Simulation summary

Hf3Zr3FeSe2 (P31m), 2 + 2 superlattice / r2SCAN+rVV10 / computed VBM–CBM gap: 0.00 eV
WNbSe2S2 (P-6m2), superlattice period 2 + 2 / rev-vdW-DF2 / formation enthalpy: -0.89 eV atom⁻¹
Hf2V4AsP (Amm2), superlattice period 1 + 1 / PBEsol+DMFT / long-time d-shell moment in the paramagnet (maximum over sites): 0.192 Bohr magnetons / largest unscreened (instantaneous) d-shell local moment: 1.878 Bohr magnetons / quasiparticle mass enhancement: 1.253
Cd5Y (Cmmm) / vdW-DF2 (remark: doubtful: it includes the strain energy of another functional's geometry) / formation enthalpy: -0.09 eV atom⁻¹
Pt2Co3Cu3 (R-3m), superlattice period 1 + 1 / vdW-DF-cx / net magnetic moment μ: 0.70 Bohr magnetons per atom
YSiGe (P2/c), superlattice period 2 + 2 / HSE12s / computed VBM–CBM gap: 0.00 eV
HfZrO4 (Pm), 3 + 3 superlattice / HSE06 / computed VBM–CBM gap: 5.27 eV
NaLiPbGeBr6 (R3) / r2SCAN / formation enthalpy: -1.30 eV atom⁻¹
CeAuSi (P63mc) / r2SCAN+SOC (remark: doubtful: the cells may be in different spin or electronic states, so their differences needn't come from the stated change) / electronic DOS in a window of about ±0.4 eV centered on the Fermi energy: 1.492 states/eV per atom / largest local magnetic moment (spin contribution): 0.837 Bohr magnetons / largest orbital moment magnitude on any atom: 0.323 Bohr magnetons
MoSi2-type Au2Al (I4/mmm) / PET-OMAD-S (machine-learned potential) / formation enthalpy: -0.35 eV atom⁻¹ [experimental value: Au2Al (γ): formation enthalpy -104.7 kJ/mol, or -0.3617 eV/atom]
PbZnSbF (P4/nmm) / PET-MAD-S 1.6 (machine-learned potential) / V/N: 21.7 Å³ per atom
Al2PBi (R-3m) / r2SCAN / calculated density: 5.890 g/cm3 / mean nearest-neighbor separation: 2.657 Å / unit cell dimension a: 3.734 Å / unit-cell parameter c: 20.58 Å / avg. distance from Bi to its 6 NNs: 2.997 Å
FrCsPtH2 (P4/mmm), superlattice period 2 + 2 / vdW-DF2 (remark: doubtful) / mh* (harmonic average over directions): 3.049 m0
In2SeS (P4/mmm), 3 + 3 superlattice / SG4 / formation enthalpy: -0.40 eV atom⁻¹
TaTiRu2 (Pmma), superlattice period 1 + 1 / PBEsol / V/N: 15.0 Å³ per atom
YScC3N6 (P21/m), superlattice period 2 + 2 / r2SCAN / computed VBM–CBM gap: 2.41 eV
AuO (C2/m) / r2SCAN / median of the energy distribution of optical transitions: 2.080 eV
Sc3TiNi2 (P4/mmm) / MACE-MPA-0 (machine-learned potential) / V/N: 17.3 Å³ per atom
Mn2SSe2, sheet, two layers, parallel, Se over Se / LDA / electronic DOS in a window of about ±0.2 eV centered on the Fermi energy: 0.818 states/eV per atom / spin polarisation of the electronic states near the Fermi level: 21.70 % / largest local magnetic moment (spin contribution): 3.041 Bohr magnetons / bilayer binding energy: 0.178 J/m^2
CaGeN (P4/nmm) / PBEsol / formation enthalpy: -0.76 eV atom⁻¹
In2SeSH2 (Pm), 2 + 2 superlattice / HSE06+D3 / V/N: 23.9 Å³ per atom
BaLa2Fe (R3m) / WC / electronic DOS in a window of about ±0.4 eV centered on the Fermi energy: 1.294 states/eV per atom
MnSeTe, atomically thin sheet, bilayer, 0° twist, Se atop Se / PBEsol / net magnetic moment μ: 1.00 Bohr magnetons per atom
LaRhPdSbAs (P4/nmm) / MS2 (remark: doubtful: it includes the strain energy of another functional's geometry) / formation enthalpy: -1.06 eV atom⁻¹
wurtzite MgSe (P63mc) / HSE06 / V/N: 26.3 Å³ per atom
cubic monocalcium silicate perovskite (Pm-3m) / MACE-MPA-0 (machine-learned potential) / formation enthalpy: -2.94 eV atom⁻¹ [experimental value: CaSiO3 (P-1): formation enthalpy -1635 kJ/mol (298 K, Kubaschewski's thermochemical tables)]
BaAlSnH (P3m1) / PET-MAD-S 1.6 (machine-learned potential) / formation enthalpy: -0.61 eV atom⁻¹
Ga2VPO8 (P-4), superlattice period 1 + 1 / SevenNet-l3i5+D3(BJ) (machine-learned potential) / G_Hill: 14.01 GPa / modulus of elasticity (Hill average): 33.14 GPa / Poisson's ratio from the Hill-averaged bulk and shear moduli: 0.182 / polycrystalline longitudinal elastic wave velocity vl: 3.480 km/s / polycrystalline shear wave velocity: 2.169 km/s / Debye temperature from elastic constants: 281.1 K
AuAg2S2 (I4/mmm) / PBEsol / electronic DOS in a window of about ±0.4 eV centered on the Fermi energy: 0.203 states/eV per atom
CaPd2SnSi (I4mm) / MACE-MPA-0 (machine-learned potential) / G_Hill: 22.85 GPa / modulus of elasticity (Hill average): 62.54 GPa / elastic stiffness constant C11: 113.2 GPa / elastic stiffness constant C12: 42.24 GPa / elastic stiffness constant C13: 74.13 GPa / elastic stiffness constant C33: 119.4 GPa
Bi2Se2ICl (P3m1), superlattice period 1 + 1 / optPBE-vdW / V/N: 33.8 Å³ per atom
InN (F-43m) / PBEsol / empirically predicted hardness HV: 7.965 GPa / polycrystalline longitudinal elastic wave velocity vl: 5.454 km/s / polycrystalline shear wave velocity: 2.767 km/s / Debye temperature from elastic constants: 370.1 K [experimental value: InN (P63mc): Vickers hardness 11.2 GPa, Debye temperature 660 K (calorimetric, fit over narrow temperature range, heat capacity Debye fit)]